DFT results

Formula  Space group  System  experiment  Functional  Remark  Calculated bandgap [eV]
MgO  Fm-3m  +3% biaxial strain in the (001) plane  unstrained MgO (rock salt, Fm-3m): band gap 7.83 eV  HSE06@PBE  -  6.02
Ba2TiPbO6  P4/mmm  -  -  DFT-PBEsol  -  0.00
hexagonal Co₄PtGe  P6̄m2  -  -  DFT (LDA)  -  0.00
rhombohedral ordered Na₀.₅Li₀.₅TaO₃  R3  -3% biaxial strain in the (10-10) plane  -  AM05  -  3.19
monoclinic BaLa₂ZrO₆  P2₁/c  -  -  HSE06@PBE  -  3.96
otavite (CdCO3)  R-3c  -  -  DFT-r2SCAN  -  3.47
trigonal ordered HgS₀.₅Se₀.₅  P3m1  -2.4% biaxial strain in the (0001) plane  -  B3PW91  -  0.42
GaPbTe  R-3m  -1.5% biaxial strain in the (0001) plane  -  rev-vdW-DF2  -  0.00
tetragonal Ta₃GeO₈  I4̄2m  on the lattice of Zr3GeO8  -  DFT-PBE  -  0.00
SnSi7C4Ge4  P3m1  -0.8% biaxial strain in the (0001) plane  -  DFT-PBE  -  0.00
zinc-blende CdTe  F4̄3m  -3% uniaxial strain along [111]  unstrained CdTe (F-43m): band gap 1.4 eV (298 K, direct)  DFT-PBE  -  0.53
MnFePtCo  Pmmm  +1% biaxial strain in the (100) plane, other dimensions held  -  DFT-PBE  doubtful  0.00
HfTa2Nb2C5  R-3m  -1.5% biaxial strain in the (0001) plane  -  WC  -  0.00
orthorhombic ordered PbZr₀.₅Ti₀.₅O₃  Amm2  +1.5% biaxial strain in the (001) plane  -  DFT-PBE  -  2.24
trigonal HgTe  P3₂21  -  HgTe (F-43m): band gap 0.0 eV (300 K)  GW (G0W0 from PBE)  -  0.71
tetragonal HfSiO₄  I4̄m2  +1.5% biaxial strain in the (001) plane  unstrained HfSiO4 (amorphous): band gap 6.0 eV  RPBE  -  3.86
triclinic NaAuO₂  P1̄  on the lattice of NaMnO2  -  r2SCANh  -  2.28
zinc-blende GaAs  F-43m  -  band gap 1.43 eV (zincblende)  PBE0  -  1.85
Zn2SiO4  I-42d  -  Zn2SiO4 (willemite, R-3): band gap 5.4 eV  HSE06@PBE  -  4.45
tetragonal CdGa₂GeN₄  I4̄  -0.75% biaxial strain in the (001) plane  -  HSE06@PBE  -  2.10
cubic Rb₂KAlF₆  Fm3̄m  -  -  DFT-PBEsol  -  6.56
Al6As2PSb3  Cm  -  -  RPBE  -  0.55
rhombohedral AgCuNiSn  R3m  -  -  DFT-PBEsol  -  0.00
In2Ga2Se3Te  P3m1  -2.4% biaxial strain in the (0001) plane, other dimensions held  -  PBE+D3(BJ)  -  0.62
θ-Al₂O₃  C2/m  +2.25% shear strain between [001] and [010]  unstrained Al2O3 (θ, C2/m): band gap 7.4 eV  PBE+D3(BJ)  -  4.49
orthorhombic BaZnOS  Cmcm  +3.6% biaxial strain in the (100) plane, other dimensions held  unstrained BaZnOS (Cmcm): band gap 3.9 eV (powder, diffuse reflectance)  PBE0@PBE  -  4.29
BaAg2O2  I41/amd  -  -  HSE06@PBE  -  3.11
rhombohedral ZrTa₃AlC₅  R3m  -  -  DFT-PBE  -  0.00
tetragonal ordered Mg₀.₅Cd₀.₅Te  P4̄m2  -  -  HSE06@PBE  -  2.26
Ge5SiN8  Pm  +1% uniaxial strain along [010]  -  HSE06@PBE  -  3.93
rhombohedral Ge₂BiSbTe₅  R3m  -0.8% biaxial strain in the (0001) plane  -  DFT (LDA)  doubtful: the gap is so narrow that the bands may be crossed or inverted  0.08
tetragonal Na₂HI  P4/mmm  at 1 GPa  -  PBE0@PBE  -  2.57